First-principles data

compound  symmetry  case  method  volume [Å³ per atom]  experiment
CaPbO2  #51  -  LDA  15.3  -
Sn3CGe2  #8  -  PET-MAD-S 1.6 (machine-learned potential)  24.0  -
BaZrFe4P4  #12  -  PBE  14.9  -
MgZn5O6  P3m1  +0.8% biaxial strain in the (10-10) plane  MACE-MPA-0+D3(BJ) (machine-learned potential)  12.2  -
YSc3GaN5  R3m  -  PBEsol  11.4  -
NaTiNBr  #160  -  PET-OMat-S (machine-learned potential)  16.6  -
Ge2Si3C3Sn2  #160  -  MACE-MPA-0 (machine-learned potential)  16.6  -
BaSrCu2O4  #38  -0.8% uniaxial strain along [100]  MACE-MPA-0 (machine-learned potential)  15.9  -
SnPbSi4Ge6  #6  -  r2SCAN  23.9  -
L12 CoPd3  -  -  PBEsol  13.7  -
rock salt CsCl  #225  -2% uniaxial strain along [110]  PBEsol  40.6  unstrained CsCl (Fm-3m): volume = 43.24 Å³/atom (diffraction)
K5AgSe3  #189  -0.75% biaxial strain in the (0001) plane  PBE+D3(BJ)  34.5  -
Ru  Fm-3m  -  PET-OMat-S (machine-learned potential)  13.8  Ru (P63/mmc): volume = 13.55 Å³/atom (diffraction)
WMoB4  #166  -  PBEsol  9.0  -
InCu3O2  #51  -  MACE-MPA-0 (machine-learned potential)  15.5  -
Sc3Al2N5  #71  -  MACE-MPA-0 (machine-learned potential)  10.3  -